Calculated properties

compound  space group  system  method  average volume per atom [Å³ per atom]  measured
orthorhombic CsO5PdRbTe  Pmmn, orthorhombic  -  r2SCAN  16.9  -
tetragonal Al2BLa2Ru2  I4/mmm, tetragonal  -  PBEsol  19.7  -
ZnP2  P41212  -  r2SCAN  19.7  volume 19.82 Å³/atom (diffraction)
Fe2TaGa  Fm-3m  -  r²SCAN+rVV10  12.5  -
tetragonal AgKLiS4Sb  I-4, tetragonal  -  r²SCAN+rVV10  24.0  -
orthorhombic O8Sn3Zr  P2_12_12, orthorhombic  -  r2SCAN  12.1  -
cubic PtRuZn6  Fm-3m, cubic  -  r2SCAN  13.7  -
tetragonal Hf4N15Ti10  P4/n, tetragonal  -  r2SCAN  10.5  -
monoclinic H3NaO6Sn2  Cm, monoclinic  -  r²SCAN+rVV10  10.6  -
monoclinic Ag2CdGeSe3Te  Cm, monoclinic  -  r²SCAN+rVV10  27.2  -
rhombohedral LiN5Ta2Ti2  R-3m, rhombohedral  -  r2SCAN  10.0  -
trigonal S7Se2  P3_121, trigonal  -  r²SCAN+rVV10  27.7  -
KSn2I4Br  P21/c  -  r2SCAN  40.1  -
wurtzite lithium fluoride  -  -  r2SCAN  9.8  LiF (Fm-3m): volume 8.17 Å³/atom (diffraction)
monoclinic Dy9F11H4Nd6O15  Cm, monoclinic  -  r2SCAN  13.6  -
monoclinic HfTe4V  P2/m, monoclinic  -  r²SCAN+rVV10  28.1  -
Mg2Be4GaAl3N8  P-3m1  -  r2SCAN  8.9  -
monoclinic aluminum telluride (Al2Te3)  Cc, monoclinic  -  r²SCAN+rVV10  31.7  -
monoclinic AsTc3  C2/m, monoclinic  -  PBEsol  13.9  -
tetragonal GaLi2O8RhTi2  P4_32_12, tetragonal  -  r2SCAN  10.4  -
MgBeAsN3  Cc  -  HSE06  10.1  -
triclinic zinc iodide (ZnI2)  P1, triclinic  -  r²SCAN+rVV10  35.8  -
AuGa2Te5  I4/m  -  r2SCAN  28.4  -
cubic AgCl6Cs2Y  Fm-3m, cubic  -  r²SCAN+rVV10  30.0  -
tetragonal C2CoU  P4/nmm, tetragonal  -  r2SCAN  11.0  -
trigonal ClGaS  P3c1, trigonal  -  r²SCAN+D4  24.3  -
tetragonal Mo2SnTa  P4/nmm, tetragonal  non-spin-polarized  r2SCAN  18.8  -
tetragonal Fe2Ga  P4/mmm, tetragonal  -  r2SCAN  12.4  -
orthorhombic KSSe3Zr2  Cmcm, orthorhombic  -  r²SCAN+rVV10  28.6  -
MgIr2PtGe2  Pnma  -  r2SCAN  15.8  -
trigonal F6Hg2Ta  P-31m, trigonal  -  r²SCAN+rVV10  16.1  -
orthorhombic MgS2Tl2  Ibam, orthorhombic  -  r²SCAN+rVV10  26.7  -